DFT results

(110)-oriented bcc iron surface (space group Im-3m, #229), 3.9 Å thick / DFT (PBE) / magnetic moment per atom 2.56 μ_B/atom
Be₂Pb₂As₃P (space group R3m, #160) / PET-OMAD-S (machine-learned potential) / modulus of rigidity (Hill average) 28.39 GPa / Hill Young's modulus E_H 73.44 GPa / second-order elastic constant C11 101.3 GPa / second-order elastic constant C12 35.25 GPa / second-order elastic constant C13 34.99 GPa / second-order elastic constant C33 122.7 GPa
(11-20)-oriented TlNaF₂ surface (space group R-3m, #166), 5.2 Å thick / DFT (LDA) / specific surface energy 0.55 J/m²
Cs2SiF6 (space group Fm-3m), (110) surface, 9.4 Å film / PET-MAD-S 1.6 (machine-learned potential) / specific surface energy 0.21 J/m²
TiNiSi₂, film with its surfaces parallel to the (100) planes, roughly 8 angstroms thick, using the ordered phase's crystallographic axes, outermost titanium atoms replaced by hafnium / DFT (LDA) / work function Φ 4.15 eV
rock-salt rubidium chloride (space group Fm-3m, #225) / hybrid DFT (HSE06) / calculated bandgap energy 6.27 eV; vs experiment: band gap = 8.3 eV
(100)-oriented SnPb₂S₃ surface (space group Immm, #71), 8.3 Å thick / DFT (PBEsol) / ionization energy 4.47 eV
(110)-oriented cubic cadmium selenide surface (space group F-43m, #216), 12.9 Å thick / HSE06@PBE / calculated E_g (direct) 1.916 eV; vs experiment: bulk CdSe (zincblende, F-43m): band gap = 1.7 eV (300 K)
NbMo, film with its surfaces parallel to the (010) planes, thickness ≈ 9 Å, indexed as {110} in the underlying cubic cell / DFT (PBEsol) / mean density of states in a window of roughly ±0.2 eV centred on E_F 0.957 states/eV per atom
MoWTe₂Se₂ (space group P3m1, #156), As_Se (next to 3 W), with 12.5% arsenic / rev-vdW-DF2 / lattice constant a 3.432 angstrom / c lattice constant 13.30 angstrom / mean dopant–neighbour distance over the 3 closest atoms 2.548 angstrom / per-atom volume change ΔV/V_0 -0.928 %
ordered TiSe₀.₅S₀.₅ (space group Imm2, #44) / DFT (r2SCAN) / lattice constant a 3.344 angstrom / unit cell dimension b 6.611 angstrom / c lattice constant 5.795 angstrom
H2CdO2 (space group P-3m1), neutral Cd interstitial, under +1% of biaxial strain in the (0001) plane (on the ordered crystal's own axes), 45-atom cell, from the pure elements / DFT (LDA) (remark: doubtful: it includes the strain energy of another functional's geometry) / defect formation enthalpy ΔH_f 1.03 eV
Ta₃VO₁₀ (space group Amm2, #38), Hf_Ta (site 3 of 3), site fraction 1/9 / DFT (PBEsol) / substitutional energy 0.60 eV
Cd₃Hg₃STe₅ (space group Cm, #8), Au_Hg (site 1 of 3), site fraction 1/9 / DFT (LDA) (remark: doubtful: it includes the strain energy of another functional's geometry) / substitutional energy 0.76 eV
titanium diselenide, neutral Se_Ti in a sheet, supercell of 36 atoms / DFT (PBE) (remark: doubtful) / work function Φ 5.17 eV
(10-11)-oriented α-gallium oxide surface, 4.1 Å thick / DFT (PBE) / ionization energy 7.01 eV
Hg₂ZnTe₃ (space group Cm, #8) / DFT (PBE) / lattice constant a 7.966 angstrom / unit cell dimension b 13.78 angstrom / c lattice constant 4.571 angstrom
PtNiSi2 (space group Pmn21), (100) surface, 7.0 Å film / DFT (LDA) / mean density of states in a window of roughly ±0.2 eV centred on E_F 0.406 states/eV per atom
Fe₃Co₁₀Ni (space group P3m1, #156), Cr_Fe (site 2 of 3), with 16.7% chromium / DFT (PBEsol) / lattice constant a 2.455 angstrom / c lattice constant 28.12 angstrom / mean dopant–neighbour distance over the 12 closest atoms 2.435 angstrom / per-atom volume change ΔV/V_0 -0.204 %
ReFe3 (space group P63/mmc), Ti substituting for Re, 1 in 6 / DFT (PBE) / lattice constant a 5.084 angstrom / c lattice constant 4.069 angstrom / mean dopant–neighbour distance over the 12 closest atoms 2.559 angstrom / per-atom volume change ΔV/V_0 0.532 %
Ti₄AlC₂Sb (space group P-6m2, #187), Ge_Al, site fraction 1/4 / DFT (PBEsol) / mean density of states in a window of roughly ±0.4 eV centred on E_F 0.503 states/eV per atom
silica (space group P1, #1), Sb_Si (site 3 of 4), site fraction 1/8 / DFT (r2SCAN) / total spin moment m_s of the cell 1 μ_B / largest single-site spin moment (m_max) 0.244 μ_B
AlB5N6 (space group Cm) / DFT (LDA) / calculated largest energy gap near the Fermi level 2.191 eV / calculated electronic gap between occupied and empty levels 2.191 eV
HInO₂ (space group Pmn2₁, #31) / HSE06@PBE / calculated bandgap energy 3.64 eV; vs experiment: optical gap = 3.7 eV (at an unstated temperature, by diffuse reflectance, on a powder)